{"formula": "BaMgAsBr", "sg": "P4/nmm", "case": "-1% biaxial strain in the (110) plane", "xc": "r2SCAN", "volume [Å³/atom]": 29.1}
{"formula": "AlB4N4P", "sg": "R3m", "xc": "BEEF-vdW", "volume [Å³/atom]": 8.0}
{"formula": "Lu2Ag2Se3S", "sg": "Cm", "case": "at 2 GPa", "xc": "MACE-MPA-0 (machine-learned potential)", "volume [Å³/atom]": 23.8}
{"formula": "VPd2Zn", "sg": "P4/mmm", "xc": "r2SCAN-L", "volume [Å³/atom]": 14.2}
{"formula": "MgCdSe2", "sg": "I-42d", "xc": "PBEsol", "volume [Å³/atom]": 27.2}
{"formula": "NiPt5Rh2", "sg": "I4/mmm", "xc": "MACE-MPA-0 (machine-learned potential)", "volume [Å³/atom]": 14.8}
{"formula": "In2Ga4P3Bi3", "sg": "P3m1", "xc": "PET-OMat-S (machine-learned potential)", "volume [Å³/atom]": 28.8}
{"formula": "CdZn3S2Se2", "sg": "P3m1", "xc": "AM05+U", "volume [Å³/atom]": 22.0}
{"formula": "Fe7Mn", "sg": "Im-3m", "xc": "r2SCAN", "volume [Å³/atom]": 12.1}
{"formula": "8H-ZnS", "sg": "P63mc", "case": "-0.8% biaxial strain in the (11-20) plane", "xc": "Stillinger-Weber (force field)", "volume [Å³/atom]": 19.6, "measured": "unstrained ZnS (8-layer polytype, P63mc): volume 19.71 Å³/atom (diffraction)"}
{"formula": "ordered Mo0.5W0.5O3", "sg": "P4/n", "xc": "r2SCAN+rVV10", "volume [Å³/atom]": 13.3}
{"formula": "ZrRhBi", "sg": "F-43m", "case": "-1% biaxial strain in the (001) plane", "xc": "SCAN", "volume [Å³/atom]": 21.3}
{"formula": "ordered Al0.25In0.75N", "sg": "P-43m", "xc": "N12", "volume [Å³/atom]": 13.9}
{"formula": "zinc-blende ZnSe", "sg": "F-43m", "xc": "vdW-DF3-opt1", "volume [Å³/atom]": 22.5, "measured": "volume 22.55 Å³/atom (diffraction)"}
{"formula": "CdAlGaSe3Te", "sg": "P1", "xc": "r2SCAN", "volume [Å³/atom]": 27.9}
{"formula": "paratellurite (TeO2)", "xc": "r2SCAN", "volume [Å³/atom]": 15.1, "measured": "volume 14.66 Å³/atom (diffraction)"}
{"formula": "Cd6Te5S", "sg": "I222", "xc": "r2SCAN", "volume [Å³/atom]": 29.9}
{"formula": "Zr4CN3", "sg": "R-3m", "xc": "PET-MAD-S 1.6 (machine-learned potential)", "volume [Å³/atom]": 12.4}
{"formula": "VMoSiGe3", "sg": "Cm", "xc": "PET-OMat-S (machine-learned potential)", "volume [Å³/atom]": 14.6}
{"formula": "ordered InSe0.75S0.25", "sg": "R3m", "case": "pressurized to 0.5 GPa", "xc": "HSE06+D3(BJ)", "volume [Å³/atom]": 27.0}
{"formula": "ZrPd2P2", "sg": "P-3m1", "xc": "r2SCAN", "volume [Å³/atom]": 16.6}
{"formula": "ordered AlP0.25As0.75", "sg": "P-4m2", "xc": "PBEsol", "volume [Å³/atom]": 22.3}
{"formula": "Mg8Ir2MnCu", "sg": "P422", "xc": "HSE06", "remark": "not the ground state", "volume [Å³/atom]": 18.9}
{"formula": "Cs2AgBiCl6 double perovskite", "sg": "Fm-3m", "xc": "r2SCAN", "volume [Å³/atom]": 31.6, "measured": "volume 31.43 Å³/atom (293 K, diffraction)"}